Computed values

the tin oxide Sn3O4 (P21/c) (+1.5% [001] uniaxial strain) was studied in r2SCAN+rVV10, where its average volume per atom equals 16.2 A^3/atom.
SiSe2 (P63/mmc) was studied in PBEsol+D3(BJ) (remark: doubtful), where its density of electronic states g(E) within roughly 0.2 eV on either side of the Fermi level equals 0.369 states/eV per atom.
CeNF (R-3m) (+5.4% shear deformation between [1-100] and [0001]) was studied in r2SCAN+D3(BJ), where its calculated VBM–CBM gap equals 1.19 eV.
Within r²SCAN, the calcium phosphide CaP4 (P21/c) is found to have an average volume per atom of 23.1 A^3/atom.
Within r²SCAN, paramelaconite (Cu4O3) is found to have an average volume per atom of 11.9 A^3/atom. When Cu4O3 (I41/amd) is measured, the volume is 12.09 Å³/atom (diffraction).
Within LDA, AsSe2 (R-3m) (cell parameters taken from SbSe2) is found to have a density of electronic states g(E) within roughly 0.2 eV on either side of the Fermi level of 0.737 states/eV per atom.
CaAu2GeS2Se2 (C2) (+2.4% biaxial strain in the (100) plane, other dimensions held) was studied in rev-vdW-DF2, where its orientationally averaged effective hole mass (harmonic average) equals 0.676 m₀, its strain energy equals 5.421 meV atom⁻¹ and its mean biaxial stress (tension positive) equals 1.514 GPa.
Within MACE-MPA-0 (machine-learned potential), MgZrPt4Ga2 (Amm2) is found to have a ΔHf of -0.82 eV per atom.
Within r2SCAN+D3(BJ), the niobium molybdenum selenide NbMoSe4 (Pmmn) is found to have a density of electronic states g(E) within roughly 0.4 eV on either side of the Fermi level of 0.511 states/eV per atom.
La2Ti2HfZrPt4 (C222) (on the lattice of La2Sc2HfZrPt4) was studied in r²SCAN, where its B0 equals 100 GPa.
TaLaN2O (Fmmm) (biaxial ε∥ = +1.5%, (001) plane) was studied in PBE0, where its calculated direct band gap equals 2.218 eV. As measured, unstrained TaLaN2O (alloy, Imma) has a band gap of 2.0 eV (optical measurement).
Within HSE06, ordered Na2Cd0.5Zn0.5Sn (C2/m) is found to have a calculated VBM–CBM gap of 0.00 eV.
Ti8Cr (I4/mmm) was studied in rVV10, where its density of electronic states g(E) within roughly 0.2 eV on either side of the Fermi level equals 1.899 states/eV per atom.
Within PET-MAD-S 1.6 (machine-learned potential), the palladium tantalum fluoride PdTaF6 (Fm-3m) (remark: without LO-TO splitting) is found to have an ω_max(Γ) of 670 1/cm.
the lead iodide PbI4 (I-42m) was studied in PBEsol+D3, where its calculated direct band gap equals 0.608 eV.
intermetallic V2Ir (I4/mmm) was studied in LDA, where its density of electronic states g(E) within roughly 0.2 eV on either side of the Fermi level equals 1.148 states/eV per atom, its average vF equals 3.420 10⁵ m/s, its GH equals 97.80 GPa, its Young's modulus (Voigt–Reuss–Hill average) equals 263.1 GPa, its C11 equals 395.6 GPa and its C12 equals 250.4 GPa.